Calculated properties

compound & space group & case & method & remark & result & lab value \\
\hline
rock-salt CsI(001) surface & - & film thickness 11.7 Å & LDA (VWN) & - & computed energy band gap 3.68 eV & bulk CsI (Pm-3m): band gap 6.2 eV \\
MoSSe & No. 186 & atomically thin sheet, layer count 3 & DFT (LDA) & doubtful & valence band maximum below the vacuum level 3.85 eV & - \\
MgSrO$_{4}$ & No. 14 & - & DFT (r2SCAN) & - & enthalpy of formation -1.91 eV/atom & - \\
GaIn$_{2}$P$_{3}$(100) surface & No. 119 & film thickness 8.1 Å & SevenNet-0 (machine-learned potential) & - & surface energy γ 0.55 J m-2 & - \\
TaCu & R-3m & (11-20) surface, 8.4 Å film & MACE-MPA-0 (machine-learned potential) & - & surface energy γ 1.83 J m-2 & - \\
PtAg & P-6m2 & - & DFT-PBE & - & lattice parameter a 2.810 Å; cell length c 4.814 Å & - \\
body-centered cubic Li & - & - & DFT-PBE & - & computed energy band gap 0.00 eV & band gap 0 eV (bcc, a metal, no gap) \\
BaSrTi2O6 & Fm-3m & - & DFT-PBE & doubtful: it includes the strain energy of another functional's geometry & formation energy referenced to the I4/mcm phases of SrTiO$_{3}$ and BaTiO$_{3}$ 6.371 meV/atom & - \\
CrNbW$_{2}$N$_{4}$ & No. 156 & - & DFT (r2SCAN) & - & average DOS within approximately ±0.4 eV of the Fermi level 0.467 states/eV per atom & - \\
delafossite CoPtO$_{2}$(11$\bar{2}$0) surface & - & film thickness 4.2 Å & DFT-PBE & - & work function 4.63 eV & - \\
InBi$_{8}$LiTe$_{14}$ & No. 10 & - & MACE-MPA-0+D3(BJ) (machine-learned potential) & - & volume 32.6 Å³/atom & - \\
MoP & P3m1 & neutral Mo-on-P antisite, under +2.4% of biaxial strain in the (0001) plane, 36-atom cell & DFT-PBEsol & - & average DOS within approximately ±0.4 eV of the Fermi level 0.454 states/eV per atom & - \\
Ta4CN & P21/m & - & DFT (r2SCAN) & - & enthalpy of formation -0.83 eV/atom & - \\
NiAs-type CrTe & - & - & DFT-PBEsol & - & magnetization M 1.76 Bohr magnetons per atom & saturation moment per atom 1.23 μB (B8_1 (NiAs type), given as 2S) \\
AlIn$_{2}$Cu$_{3}$O$_{6}$(100) surface & No. 12 & film thickness 14.1 Å & DFT-PBEsol & - & surface energy γ 1.79 J m-2 & - \\
NbTaVC$_{3}$ & No. 156 & Mo dopant on a vanadium site, 1/4 substitution & DFT-PBEsol & - & average DOS within approximately ±0.4 eV of the Fermi level 0.393 states/eV per atom & - \\
PbSiGe$_{2}$(11$\bar{2}$0) surface & No. 156 & film thickness 10.4 Å & DFT (LDA) & - & EA 4.61 eV & - \\
Si$_{6}$SnGe$_{5}$ & No. 157 & - & GFN1-xTB (tight binding) & - & isotropic shear modulus μ (Hill approximation) 36.26 GPa; Hill-averaged Young's modulus 94.05 GPa; Γ-point frequency of the computational cell's topmost phonon branch 396.5 1/cm; formation energy referenced to the P$\bar{6}$m2 phases of SiGe and SiSn -58.54 meV/atom; isotropic Poisson ratio (VRH) 0.297; theoretical Vickers hardness (H$_{v}$, empirical model) 5.475 GPa & - \\
CrC & Fm-3m & V substituting for Cr, 1 in 16 & DFT (r2SCAN) & - & average DOS within approximately ±0.4 eV of the Fermi level 0.469 states/eV per atom; DOS spin polarization near E$_{F}$ 63.50 %; M$_{tot}$ per cell 28.69 Bohr magnetons; largest atomic spin magnetic moment 2.188 Bohr magnetons & - \\
Zn$_{4}$CdSe$_{5}$(100) surface & No. 119 & film thickness 4.1 Å & DFT-PBEsol & - & EA 3.43 eV & - \\
CdMgO$_{2}$ & No. 156 & - & DFT-PBEsol & - & harmonic average of the effective mass of holes over crystal directions 0.636 m0 & - \\
monoclinic HfO$_{2}$(010) surface & - & film thickness 5.2 Å & DFT-PBE & doubtful: the cell's symmetry or starting geometry may have kept it from a lower structure & valence band maximum below the vacuum level 3.82 eV & - \\
ZrO$_{2}$(100) surface & No. 29 & film thickness 10.6 Å & SevenNet-0 (machine-learned potential) & - & surface energy γ 1.02 J m-2 & ZrO2 (monoclinic, P21/c): mean surface energy 2.9 J/m² (surface enthalpy, hydrated surface, averaged over facets, calorimetry on nanoparticles) \\
SnWS$_{2}$Te$_{2}$ & No. 44 & - & PET-MAD-S 1.6 (machine-learned potential) & - & enthalpy of formation -0.38 eV/atom & - \\